Calculated properties

Task: estimate the DFT (PBEsol) result for ScAg₂ (I4/mmm).
Answer: lattice constant a 3.501 Å, lattice constant c 8.819 Å, density 8.011 g/cm³ and mean distance to the nearest neighbour 2.878 Å
Experiment gives ScAg2 (I4/mmm) a = 3.519, c = 8.992 Å (MoSi2 type).

Q: What does DFT (PBEsol) give for fcc elemental lead (under an applied pressure of 2 GPa)?
A: The lattice constant a is 4.873 Å, the density is 11.89 g/cm³, the mean distance to the nearest neighbour is 3.446 Å, the shortest distance from Pb to its first shell of neighbours is 3.446 Å, the longest distance from Pb to its first shell of neighbours is 3.446 Å and the change in volume is -3.732 %.
In experiments on Pb (Fm-3m) at ambient pressure, the density is 11.34 g/cm³ (at STP). In experiments on Pb (fcc, Fm-3m) at ambient pressure, a = 4.949 Å.

Q: What does DFT (PBEsol) give for Pt2Al3 (P-3m1) (+0.5% uniaxial strain along [0001])?
A: The lattice constant a is 4.197 Å, the lattice constant c is 5.213 Å, the density is 9.835 g/cm³, the mean distance to the nearest neighbour is 2.522 Å, the shortest distance from Pt to its first shell of neighbours is 2.509 Å and the longest distance from Pt to its first shell of neighbours is 2.973 Å.
Measurements on unstrained Pt2Al3 (hexagonal, P-3m1) find a = 4.209 Å. Measurements on unstrained Pt2Al3 (phase not stated) find a density of 9.862 g/cm³ (phase stable below 1794 K, X-ray).

Q: What does DFT (PBEsol) give for Al₄PAs₃ (R3m)?
A: The lattice constant a is 3.979 Å, the lattice constant c is 39.00 Å, the density is 3.387 g/cm³ and the mean distance to the nearest neighbour is 2.423 Å.

Q: What does DFT (PBEsol) give for C54 RuAl₂?
A: The lattice constant a is 4.702 Å, the lattice constant b is 7.976 Å, the lattice constant c is 8.772 Å, the density is 6.260 g/cm³ and the mean distance to the nearest neighbour is 2.567 Å.
As measured, RuAl2 (Fddd) has a = 4.716, b = 8.011, c = 8.788 Å (powder, X-ray Rietveld refinement, on the paper's own axes) and a density of 6.206 g/cm³ (X-ray).

Q: What does DFT (PBEsol) give for wurtzite GaN (P63mc) (-2% uniaxial strain along [0001])?
A: The lattice constant a is 3.196 Å, the lattice constant c is 5.082 Å, the density is 6.186 g/cm³, the mean distance to the nearest neighbour is 1.936 Å, the shortest distance from N to its first shell of neighbours is 1.936 Å and the longest distance from N to its first shell of neighbours is 1.942 Å.
In experiments on unstrained GaN (P63mc), a = 3.189, c = 5.186 Å (300 K) and the density is 6.095 g/cm³.

Task: estimate the DFT (PBEsol) result for HfTi₂C₂N (P3̄m1).
Answer: lattice constant a 3.095 Å, lattice constant c 7.578 Å, density 8.248 g/cm³ and mean distance to the nearest neighbour 2.165 Å

Q: What does DFT (PBEsol) give for BeHgS₂ (R3m) (ε_[0001] = +3.6%, uniaxial)?
A: The lattice constant a is 3.678 Å, the lattice constant c is 19.86 Å, the density is 5.858 g/cm³, the mean distance to the nearest neighbour is 2.213 Å, the shortest distance from Be to its first shell of neighbours is 2.071 Å and the longest distance from Be to its first shell of neighbours is 2.227 Å.

Task: estimate the DFT (PBEsol) result for CrB-type nickel monoboride (under an applied pressure of 9 GPa).
Answer: lattice constant a 2.855 Å, lattice constant b 7.249 Å, lattice constant c 2.941 Å, density 7.584 g/cm³, mean distance to the nearest neighbour 1.918 Å and shortest distance from Ni to its first shell of neighbours 2.060 Å
Experiment gives NiB (Cmcm) a = 2.925, b = 7.396, c = 2.966 Å (diffraction, on the paper's own axes). Experiment gives NiB (CrB type, Cmcm) at ambient pressure a density of 7.13 g/cm³.

Q: What does DFT (PBEsol) give for gallium monoarsenide?
A: The lattice constant a is 5.664 Å, the density is 5.287 g/cm³, the mean distance to the nearest neighbour is 2.453 Å, the shortest distance from Ga to its first shell of neighbours is 2.453 Å and the longest distance from Ga to its first shell of neighbours is 2.453 Å.
Experimentally, it has a = 5.65 Å (zincblende, 298 K) and a density of 5.31 g/cm³ (crystalline).

Q: What does DFT (PBEsol) give for L21 HfPd₂Al (under an applied pressure of 16 GPa)?
A: The lattice constant a is 6.186 Å, the density is 11.74 g/cm³, the mean distance to the nearest neighbour is 2.679 Å, the shortest distance from Al to its first shell of neighbours is 2.679 Å, the longest distance from Al to its first shell of neighbours is 2.679 Å and the change in volume is -7.411 %.
In experiments on HfPd2Al (Fm-3m) at ambient pressure, a = 6.367 Å (295 K, powder X-ray diffraction).

Q: What does r2SCAN meta-GGA give for hcp lanthanum metal (under an applied pressure of 8 GPa)?
A: The lattice constant a is 3.444 Å, the lattice constant c is 5.669 Å, the density is 7.921 g/cm³, the mean distance to the nearest neighbour is 3.444 Å, the shortest distance from La to its first shell of neighbours is 3.444 Å and the longest distance from La to its first shell of neighbours is 3.462 Å.
In the lab, La (hexagonal, P63/mmc) at ambient pressure shows a density of 6.19 g/cm³ (298 K).